| compound | space group | case | theory | remark | calculated electronic band gap [eV] | experimental value |
|---|---|---|---|---|---|---|
| FeCoPt | I4mm | - | PBEsol+SOC | - | 0.00 | - |
| LaNiGe2 (010) | Pnma, No. 62 | 10.5 Å thick | HSE06 | - | 0.00 | - |
| ordered BaSe1.5S0.5 | P1, No. 1 | - | PBEsol | - | 0.61 | - |
| YAu (100) | Cmcm, No. 63 | 7.4 Å thick | r2SCAN+SOC | - | 0.00 | - |
| Hf3Rh2NiGa3 (10-10) | P-62m, No. 189 | 18.4 Å thick | PBEsol | - | 0.00 | - |
| Fe5Si (101) | P4/mmm, No. 123 | 10.6 Å thick | HSEsol | - | 0.00 | - |
| MgHgTe2 | I-42d | (110) surface, 6.8 Å film | HISS | - | 2.53 | - |
| ordered SrCaSi0.75Ge0.25 | I4mm, No. 107 | - | PBEsol | - | 0.28 | - |
| AgAl3 (100) | P4/nmm, No. 129 | 8.6 Å thick | HISS | - | 0.00 | - |
| VMoRu (101) | P4/nmm, No. 129 | 11.5 Å thick | HSE06 | - | 0.00 | - |
| Ti4Mo | I4/m | (101) surface, 8.7 Å film | HSEsol | - | 0.00 | - |
| Pd2NiAu | P4/mmm | (110) surface, 5.9 Å film | HSE06 | - | 0.00 | - |
| rock-salt NaCl | Fm-3m | (001) surface, 14.0 Å film | HSE06@PBE | - | 6.40 | bulk NaCl (Fm-3m): band gap 8.5 eV |
| BeZn4Se3Te2 | Imm2 | - | HSE06 | - | 2.13 | - |
| Ag5Al3 | - | film, in (100) orientation,, t_film ≈ 9 Å, surface ∥ parent {103}_tet | rMS-RPBEl | - | 0.00 | - |
| Al2BAs3 | I-4m2 | (100) surface, 9.4 Å film | HSE06 | - | 0.43 | - |
| HfTiAuCu (110) | P4mm, No. 99 | 9.3 Å thick | r2SCAN+SOC | - | 0.00 | - |
| ordered Sc2In0.5Al0.5 | P-6m2, No. 187 | - | LDA | - | 0.00 | - |
| La2PtAl (11-20) | R3m, No. 160 | 9.1 Å thick | optPBE-vdW | - | 0.00 | - |
| Zr6AlAs2 (10-10) | P-62m, No. 189 | 19.0 Å thick | HISS | - | 0.00 | - |
| ordered Ga2Se0.5S0.5Te2 | Cm, No. 8 | - | PBEsol | - | 1.11 | - |
| Ti5MnIr6 | P2/m | (001) surface, 19.8 Å film | HSE06 | not the ground state | 0.00 | - |
| Sc4TiIn5 | P4/mmm | (110) surface, 8.8 Å film | LDA | - | 0.00 | - |
| SrMgAg | Pnma, No. 62 | - | r2SCAN | - | 0.00 | - |